Calculated properties

GGA-PBEsol run on GeTaCSn (P3m1) finished: formation energy = 0.67 eV/atom
r²SCAN run on HfGe3 (#139) finished: formation energy = -0.10 eV/atom
GGA-PBE run on ZrSiO4 (#20) finished: formation energy = -3.00 eV/atom; vs measured: ZrSiO4 (I41/amd): formation enthalpy = -2024 kJ/mol (298 K, NIST-JANAF thermochemical tables)
GGA-PBEsol run on Mg2ZnO3 (P-6m2) finished: formation energy = -2.27 eV/atom
revPBE run on PbCdS2 (#156) (remark: doubtful: it includes the strain energy of another functional's geometry) finished: formation energy = -0.47 eV/atom
PBE+D3 run on CuIn4AuSn4 (C2) (remark: doubtful: it includes the strain energy of another functional's geometry) finished: formation energy = -0.04 eV/atom
GGA-PBE run on CaSrSn2O6 (P4/mmm) finished: formation energy = -2.10 eV/atom
PBE+D3(BJ) run on W2S3Se (#8) finished: formation energy = -0.86 eV/atom
WC run on PbHgBr4, sheet finished: formation energy = -0.88 eV/atom
PBE+D3(BJ) run on ScInSe2Te (R3m) finished: formation energy = -0.90 eV/atom
GGA-PBEsol run on Mg6P3As (#166) finished: formation energy = -0.47 eV/atom
GGA-PBEsol run on Ti4AgCu3 (#38) finished: formation energy = -0.11 eV/atom
LDA run on CdNiSeTe (#160) (remark: doubtful: it includes the strain energy of another functional's geometry) finished: formation energy = -0.09 eV/atom
GGA-PBE run on Cs2TlGaBr3F3 (#160) finished: formation energy = -1.65 eV/atom
SevenNet-0 (machine-learned potential) run on Rb2SnF6 (#164) finished: formation energy = -2.73 eV/atom
GGA-PBEsol run on orthorhombic W2C finished: formation energy = -0.10 eV/atom; vs measured: W2C (hexagonal): formation enthalpy = -26.4 kJ/mol (298 K)